Calculated properties

According to r2SCAN+rVV10, MnSnF₆ [R3̄, #148] (remark: without scattering by spins) has a κL along a at 300 K (BTE, r2SCAN) of 4.02 W/m·K, a κph(300 K) parallel to b from the Peierls–Boltzmann equation at the r²SCAN level of 4.02 W/m·K, a phonon thermal conductivity along the c axis at 300 K from r2SCAN Boltzmann transport calculations of 5.60 W/m·K, an isotope-pure κph at T = 300 K, averaged over directions (BTE, r2SCAN) of 4.56 W/m·K and a lattice thermal conductivity along the most conductive direction at 300 K (BTE, r2SCAN) of 5.60 W/m·K.

At the Slack's formula on r2SCAN's elastic constants level, KNbO₂(SeO₄)·H₂O [P2₁/c, #14] shows a κL (Slack, 300 K) of 0.6 W/m·K.

At the DFT-r2SCAN level, the (100) surface of Tl2GeO3 [Cmc21] shows a valence band maximum below the vacuum level of 5.47 eV.

According to Boltzmann equation in PBEsol, BaCu2O2 [I41/amd] (temperature: 300) has a mean κL at 300 K (BTE, PBEsol) of 2.10 W/m·K, a lattice thermal conductivity along the least conductive direction at 300 K (BTE, PBEsol) of 1.79 W/m·K, a κL,max/κL,min at 300 K from the PBEsol phonon BTE of 1.25, a mean relative phonon linewidth at 300 K (BTE, PBEsol) of 5.32 % and a κC/(κP + κC) at T = 300 K (PBEsol phonon BTE) of 13.57 %.

According to r2SCAN+rVV10, CeSnPN [R3̄m, #166] has a shear modulus G of 33 GPa and an elastic modulus of 84 GPa.

According to a learned potential, harmonic, on a structure that the potential relaxed and DFT didn't, La₄Ga₂Sn₅ [P2/m, #10] has a lowest zone-center optical phonon frequency (MLIP, imaginary shown as negative) of 28 1/cm, a highest zone-centre mode wavenumber from an ML force field neglecting LO/TO splitting of 231 1/cm, a MLIP-predicted frequency of the softest cell-doubling mode (negative for an unstable mode) of 11 1/cm, a wavenumber of the largest imaginary mode from a machine-learned force field (written as negative, 0 if absent) of 0 1/cm, a highest phonon frequency from a machine-learned interatomic potential of 232 1/cm and a mean phonon frequency ⟨ω⟩ (MLIP) of 112 1/cm.

According to DFT-r2SCAN, GdV₆Sn₆ [P6/mmm, #191] has a net magnetization of 0.38 μB/atom. Experiment gives GdV6Sn6 (P6/mmm) a saturation moment per atom of 0.5385 μB (MgFe6Ge6-type hexagonal, single crystal, in a saturating field, 2 K, isothermal magnetisation).

According to DFT-HSE06, ordered Hg₀.₅Cd₀.₅Te [R3m, #160] has a calculated Eg of 0.59 eV.

According to DFT-r2SCAN, Mg₂Pd₂Ga (101) [Immm, #71] has a surface energy σ of 1.15 J/m².

At the DFT-r2SCAN level, La₄Bi₂O₉ (11̄1) [P1, #1] shows a surface energy σ of 0.53 J/m².

According to r2SCAN, intrinsic part, bands filled at 300 K, Th3Bi2As [C2/m] has a r2SCAN spin Hall conductivity with spin polarization parallel to the spin current of 62 ħ/e S/cm and an intrinsic spin Hall conductivity calculated with r²SCAN of -59 ħ/e S/cm.

At the B3LYP level, ordered Ga₀.₇₅Al₀.₂₅N [Cm, #8] shows a high-frequency dielectric constant of 4.86, a lowest zone-center optical phonon frequency of 156 1/cm and an ω_max(Γ) with LO–TO splitting of 790 1/cm.

According to AMSET without the carriers' screening of phonons (r2SCAN's bands fitted to HSE06's, with spin-orbit coupling), Zn2TeS [I-42d] (temperature: 300, bands: hse06, carriers: electrons, doping: 19) has an n-type carrier mobility at 300 K computed with AMSET of 433 cm² V⁻¹ s⁻¹, a μe (AMSET, 300 K, second-best axis) of 416 cm² V⁻¹ s⁻¹, a fraction of electron scattering due to polar phonons in the pure crystal at 300 K of 97 %, an inverse electron lifetime due to polar phonons in the impurity-free crystal at 300 K of 24.9 per ps, an AMSET-calculated mobility at 300 K for an electron concentration of 10¹⁹ cm⁻³ of 197 cm² V⁻¹ s⁻¹ and an electrical conductivity at an electron concentration of 10¹⁹ cm⁻³ and 300 K (AMSET) of 315 S/cm.

At the DFT-r2SCAN level, Tm3Pd4Ge4 [Immm] shows a B0 of 128 GPa.

At the DFT-r2SCAN level, CoGa₂Al₆ [P6̄2m, #189] shows a plasma frequency anisotropy ωp,mid/ωp,max along the principal axes of 0.52, a total solar absorptance of a smooth, flat surface of 31 %, a daylight transmittance at a film thickness of 10 nm of 9 %, a quasi-static Q_LSPR (−ε1/ε2) at 633 nm of 0.136, a spectral reflectance at 633 nm of 70 % and a polarization contrast in reflectance at 633 nm of 8 points.

At the DFT-r2SCAN level, ordered Hf₀.₇₅Ti₀.₂₅N [R3̄m, #166] shows a shear modulus G of 175 GPa and an elastic modulus of 434 GPa.